DFT results

GaIn3As4 (P2/m) (at 1.5 GPa) was studied in HSEsol, where its calculated band gap equals 0.00 eV. In experiments on In0.75Ga0.25As (alloy, F-43m) at ambient pressure, the band gap is 0.57 eV (12 K, band-to-band photoluminescence peak).
Sc₂CoIn (#123) was studied in hybrid DFT (HSE06), where its calculated band gap equals 0.00 eV.
Within AM05, ordered LaAuZn₂In₀.₅Ga₀.₅ (#21) is found to have a calculated band gap of 0.00 eV.
Within hybrid DFT (HSE06), MnS (#119) is found to have a calculated band gap of 3.55 eV.
fluorite CaF₂ (-2.25% strain along [111], no Poisson relaxation) was studied in GW (G₀W₀@r2SCAN), where its calculated band gap equals 10.95 eV. Experiment gives unstrained CaF2 (Fm-3m) a band gap of 11.8 eV.
Within DSH, Mg₃V₂O₈ (#64) (under biaxial strain of +0.5% in the (100) plane) is found to have a calculated band gap of 6.79 eV. As measured, unstrained Mg3V2O8 (Cmce) has an optical gap of 3.85 eV (fundamental absorption boundary, optical absorption).
Within hybrid DFT (HSE06), CSi₅ (#156) is found to have a calculated band gap of 0.00 eV.
Sr₂CaAg₃ (#123) was studied in HSE12, where its calculated band gap equals 0.00 eV.
Within hybrid DFT (HSE06), Zr₆Al₂GaC₃ (#12) is found to have a calculated band gap of 0.00 eV.
Within r2SCAN+D3(BJ), La₄O₂TeS₃ (#8) is found to have a calculated band gap of 1.27 eV.
Y2Ni2Si (Immm) (on the lattice of Sc2Ni2Si) was studied in hybrid DFT (HSE06), where its calculated band gap equals 0.00 eV.
Within hybrid DFT (HSE06), Ca2SnP2 (Cmc21) is found to have a calculated band gap of 1.04 eV.
Zr₂CrN (#166) was studied in HSE03, where its calculated band gap equals 0.00 eV.
InAl3Sb2P2 (P3m1) (+1.5% uniaxial strain along [1-100], other dimensions held) was studied in DD-RSH-CAM, where its calculated band gap equals 0.68 eV.
Within HSE12s, Mg4RhNi (I422) is found to have a calculated band gap of 0.00 eV.
fcc Ir (#225) (under biaxial strain of -1.6% in the (111) plane) was studied in hybrid DFT (HSE06), where its calculated band gap equals 0.00 eV. Experimentally, unstrained Ir (Fm-3m) has a band gap of 0 eV (a metal, no gap).